Ti2SnMoS8 in C2/m (+5.4% shear strain between [010] and [100]) was studied in PBE, where its DOS within ~0.4 eV of E_F equals 0.407 states/eV per atom.
Pb3SnRu2O9 (lead tin ruthenium oxide) in P4/mmm was studied in PBEsol, where its formation energy equals -1.15 eV/atom.
Within PET-MAD-S 1.6 (machine-learned potential), a sheet of ScGe2SbS5 (-2% biaxial strain in its plane) is found to have a total energy per atom referenced to zero strain of 5.723 meV/atom and an average in-plane stress (tensile positive) of -3.369 N/m.
Within revPBE+D3(BJ), ordered Ga0.25Al0.75N in P3m1 ((0001)-plane biaxial strain: +1.5%) is found to have a reciprocal of the direction-averaged inverse hole effective mass of 0.646 m_e.
AlZr2N MAX phase ((0001)-plane biaxial strain: +2.4%) was studied in PBE, where its calculated band gap E_g equals 0.00 eV.
Al7P3As4 in C2 was studied in SevenNet-l3i5 (machine-learned potential), where its atomic volume equals 22.2 Å³/atom.
AlCuAs2P2 in C2 (-1.5% (001) biaxial strain, out-of-plane dimension fixed) was studied in PET-MAD-S 1.6 (machine-learned potential), where its total energy per atom referenced to zero strain equals 4.387 meV/atom and its mean biaxial stress (tension positive) equals -2.538 GPa.
ordered Mg2Ge0.5Si0.5O4 in P3m1 ((0001)-plane biaxial strain: -1.5%) was studied in MS2, where its calculated band gap E_g equals 4.21 eV.
Dy3Co3As4 in I-43d was studied in PBE, where its formation energy equals -0.75 eV/atom.
Within HSE06@PBE, HfGeSi2O8 in Pmmm (+2.4% [100] uniaxial strain) is found to have a calculated band gap E_g of 3.44 eV.
B3 zinc oxide ((110)-plane biaxial strain: -3%) was studied in PBE0@PBE, where its calculated band gap E_g equals 3.16 eV. In the lab, unstrained ZnO (zinc blende, F-43m) shows a band gap of 3.27 eV.
Within MACE-MPA-0 (machine-learned potential), ordered PbGe2.5Si2.5 in Pm is found to have an incompressibility of 62 GPa.
ordered W0.75Mo0.25C in Imm2 (uniaxial ε_[100] = +1.5%, ε_⊥ = 0) was studied in PBEsol, where its average nearest-neighbor distance equals 2.190 Å, its shortest bond length from C to its first coordination sphere equals 2.185 Å and its first-shell C bond distance (max.) equals 2.202 Å.
Within r2SCAN, SnSiGe in Cm (+1.6% biaxial strain in the (100) plane, other dimensions held) is found to have a total energy per atom referenced to zero strain of 6.453 meV/atom and a mean biaxial stress (tension positive) of 2.448 GPa.
SnCdTe2 (tin cadmium telluride) in P-6m2 (at the lattice parameters of SnZnTe2) was studied in PBE+D3(BJ), where its DOS within ~0.2 eV of E_F equals 0.475 states/eV per atom.
orthorhombic tridymite (SiO2) in C2221 was studied in PBE0@PBE, where its calculated minimum direct band gap equals 8.125 eV. In experiments on SiO2 (P42/mnm), the optical gap is 8.75 eV (single crystal, 290 K, optical absorption threshold).
Zr2Ti2NbN5 in C2/m (-2% biaxial strain in the (001) plane) was studied in r2SCAN, where its first-shell Ti bond distance (max.) equals 2.200 Å and its ε_⊥ (normal to the (001) plane) equals 1.423 %.
Within r2SCAN, NiSn8Sb in C222 (remark: doubtful) is found to have a DOS within ~0.2 eV of E_F of 0.498 states/eV per atom.
LaNiHgSi (lanthanum nickel mercury silicide) in Cmmm was studied in PET-OMat-S (machine-learned potential), where its atomic volume equals 20.8 Å³/atom.
Ta3NbN4 in Pmm2 was studied in PBEsol, where its atomic volume equals 10.5 Å³/atom.
Within PBE, PtCoGeSi in Pmn2_1 is found to have a DOS within ~0.2 eV of E_F of 0.212 states/eV per atom.
ordered CuGa0.5Al0.5S2 in I-4 was studied in PBE, where its density equals 3.861 g/cm3, its average nearest-neighbor distance equals 2.296 Å, its a-axis lattice constant equals 5.349 Å, its lattice constant c equals 10.58 Å and its avg. NN distance at the S site (4 neighbors) equals 2.308 Å.
Within LDA, NiCu5Al2 intermetallic in R-3m (-3% (11-20) biaxial strain, out-of-plane dimension fixed) is found to have a calculated band gap E_g of 0.00 eV.
SnOHCl in Pmm2 was studied in MS2, where its calculated minimum direct band gap equals 1.026 eV.